First-principles data

Task: estimate the GGA-PBEsol result for Zn5Te2SSe2 (space group P1, triclinic) (P1 order with 61% unlike pairs).
Answer: cell volume per atom 23.7 Å^3/atom

Task: estimate the PET-OMat-S (machine-learned potential) result for Co3Ni (space group P-6m2) (-0.5% biaxial strain in the (0001) plane).
Answer: cell volume per atom 10.7 Å^3/atom

Q: What does r²SCAN give for Cu2CdSnSe4 (space group Fmm2)?
A: The cell volume per atom is 24.6 Å^3/atom.
Experiment gives Cu2CdSnSe4 (I-42m) a volume of 24.26 Å³/atom (diffraction).

Q: What does r²SCAN give for W9Cu (space group Cmmm)?
A: The cell volume per atom is 15.6 Å^3/atom.

Q: What does GGA-PBEsol give for AsSbSeTe2 (space group C2, monoclinic) (at 4 GPa)?
A: The cell volume per atom is 25.0 Å^3/atom.

Q: What does MACE-MPA-0 (machine-learned potential) give for Pt4Cu3Al (space group I4/mmm, tetragonal) (+1% biaxial strain in the (001) plane)?
A: The cell volume per atom is 14.0 Å^3/atom.

Q: What does GGA-PBEsol give for Mn2Ni3AlS8 (space group R-3m, rhombohedral)?
A: The cell volume per atom is 15.5 Å^3/atom.

Q: What does rev-vdW-DF2 give for InSbSe3 (space group Cmc2_1, orthorhombic)?
A: The cell volume per atom is 26.9 Å^3/atom.